crystal  space group  system  experiment  functional  result
trigonal barium silver carbide Ba5Ag6C32  No. 162  -  -  r2SCAN+rVV10  net moment 0.00 μB per atom
monoclinic GaAsO4  No. 14  -  -  r2SCAN+rVV10  density-of-states mass of the electrons 0.29 mₑ; density-of-states mass of the holes 1.45 mₑ; electrons' least distance to the next band, among the states near their edge 3.89 eV; electron mass in the lightest direction 0.25 mₑ; electron mass in the heaviest direction 0.35 mₑ; distance from the electrons' edge to the other spin's 0.00 eV
monoclinic nickel zirconium nitride NiZr2N3  No. 11  -  -  DFT-r2SCAN  shear modulus 66 GPa; Young's modulus 177 GPa
Fe4Pd5B  Cm  (001) surface  -  DFT-r2SCAN  adsorption energy of O by r2SCAN 0.48 eV
tetragonal Ca4Sb2Te  No. 122  -  -  r2SCAN+rVV10  bulk modulus 42 GPa
tetragonal Ir8Ru3Hf3CsSb2  No. 123  -  -  DFT-r2SCAN  bulk modulus 100 GPa
Zr2Ni6Rh  C2/m  (13-1) surface  -  DFT-r2SCAN  work function 4.13 eV
tetragonal magnesium zinc oxide Mg2ZnO3  No. 139  -  -  DFT-r2SCAN  computed band gap 3.15 eV
rhombohedral potassium lithium niobium oxide KLi5Nb6O12  No. 166  -  -  DFT-r2SCAN  shear modulus 106 GPa; Young's modulus 262 GPa
orthorhombic Ga3Hf6Ge6SiTe2  No. 44  -  -  r2SCAN+rVV10  shear modulus 58 GPa; Young's modulus 138 GPa
monoclinic yttrium hafnium nitride Y5HfN6  No. 12  -  -  DFT-r2SCAN  surface energy of the lowest termination of the easiest face 1.22 J/m²; work function of the lowest termination of the easiest face 1.82 eV
cubic HfSeS  No. 216  -  -  DFT-HSE06  computed band gap 0.99 eV
monoclinic TiHf4C4N  No. 12  -  -  DFT-r2SCAN  density 11.50 g/cm³; energy above competing phases 28 meV/atom; cohesive energy 7.79 eV/atom; states at Fermi level 0.15 per eV per atom
monoclinic Sc10Cu4Tl5Se4S16  No. 10  -  -  r2SCAN+rVV10  computed band gap 0.00 eV
Pd3Pb3Bi4  I4/m  -  -  r2SCAN+rVV10  shear modulus 19 GPa; Young's modulus 51 GPa
Al2Ca3Ge3O12 garnet  -  -  optical gap = 6.0 eV (garnet, approximate, absorption edge near 210 nm, diffuse reflectance)  DFT-HSE06  computed band gap 5.68 eV
triclinic Zn16Si16PN31  No. 1  -  -  r2SCANh  net moment 0.00 μB per atom
monoclinic Co5Ni2Pt5 intermetallic  No. 11  -  -  DFT-r2SCAN  net moment 1.17 μB per atom
1T-Sc2CCl2  No. 164  -  -  DFT-r2SCAN  shear modulus 22 GPa; Young's modulus 55 GPa
tetragonal Ni2Pd3Be3 intermetallic  No. 123  (001) face, spin-restricted  -  DFT-r2SCAN  surface energy 1.71 J/m²
cubic Li2RuAl intermetallic  No. 216  -  -  DFT-r2SCAN  net moment 0.00 μB per atom
cubic Bi4Lu4Ba7RbO24  No. 215  -  -  DFT-r2SCAN  density 7.95 g/cm³; energy above competing phases 20 meV/atom; cohesive energy 5.30 eV/atom; states at Fermi level 0.49 per eV per atom
tetragonal vanadium oxide VO2(221) surface  No. 129  -  -  DFT-r2SCAN  surface energy 0.52 J/m²
Sr4GeSi3O8(OH)8  P2  -  -  DFT-HSE06  computed band gap 6.45 eV
hexagonal beryllium tungsten nitride BeWN2(10-10) surface  No. 186  -  -  r2SCAN+rVV10  work function 4.22 eV
monoclinic AgSbO3  No. 12  -  AgSbO3 (Fd-3m): volume = 13.44 Å³/atom (298 K, diffraction)  DFT-r2SCAN  volume 14.2 Å³ per atom
Nb5Si3B  P63/mcm  interstitial H  -  DFT-r2SCAN  binding energy of one added H atom -0.80 eV; volume that one added H atom takes up 2.7 Å³; change of the cell's net moment with one H atom added 0.00 μB
cubic Fe5Al3 intermetallic  No. 229  -  -  DFT-r2SCAN  volume 12.4 Å³ per atom
rhombohedral Zr4Y5N8F2(0001) surface  No. 166  -  -  r2SCAN+rVV10  surface energy 0.26 J/m²
trigonal rubidium lithium magnesium iodide RbLiMg2I6  No. 162  -  -  DFT-HSE06  computed band gap 4.60 eV
triclinic FeSi5P12O42  No. 2  -  -  DFT-HSE06  computed band gap 1.71 eV
Pr2C24Br5  C2/m  -  -  r2SCAN+rVV10  volume 13.8 Å³ per atom